Computed values

DFT-PBEsol predicts that Ni2AuIn (F-43m) has a ΔEf of 0.01 eV atom⁻¹.
DFT-r2SCAN predicts that hexagonal iron zinc gallium nitride (Fe₄ZnGaN₂) (P6̄m2, hexagonal) has a ΔEf of 0.07 eV atom⁻¹.
PET-OMat-S+D3(BJ) (machine-learned potential) predicts that K2PdBr6 (R-3) has a ΔEf of -1.24 eV atom⁻¹.
r²SCAN-L gives tetragonal Mo-Pt-Cu compound MoPt₂Cu (I4/mmm, tetragonal) (remark: doubtful: it includes the strain energy of another functional's geometry) a ΔEf of -0.14 eV atom⁻¹.
SevenNet-l3i5 (machine-learned potential) gives tetragonal Ta-Co-Ni compound TaCoNi₂ (P4/mmm, tetragonal) a ΔEf of -0.29 eV atom⁻¹.
MACE-MPA-0 (machine-learned potential) predicts that FePt3 (I4/mmm) has a ΔEf of -0.19 eV atom⁻¹. Measurements on FePt3 (Pm-3m) find a formation enthalpy of -82.6 kJ/mol (give or take 0.024).
r²SCAN+rVV10 gives Y3Cu4As4 (Immm) a ΔEf of -0.86 eV atom⁻¹.
PET-OMAD-S (machine-learned potential) predicts that CdI2-type SnSe₂ has a ΔEf of -0.35 eV atom⁻¹. When it is measured, the formation enthalpy is -124.7 kJ/mol (298 K).
MACE-MPA-0 (machine-learned potential) gives orthorhombic zirconium cadmium carbide (Zr₃CdC) (Cmcm, orthorhombic) a ΔEf of -0.48 eV atom⁻¹.
DFT-HSE06 gives tetragonal lanthanum iridium palladium silicide (La₂Ir₃PdSi₄) (P4̄m2, tetragonal) a ΔEf of -1.11 eV atom⁻¹.
DFT-HSE06 predicts that rhombohedral BeHg₃Te₃S (R3m, rhombohedral) (remark: doubtful: it includes the strain energy of another functional's geometry) has a ΔEf of -0.31 eV atom⁻¹.
SevenNet-l3i5 (machine-learned potential) gives tetragonal magnesium cobalt silicide (Mg₂Co₂Si) (P4/mbm, tetragonal) a ΔEf of -0.18 eV atom⁻¹.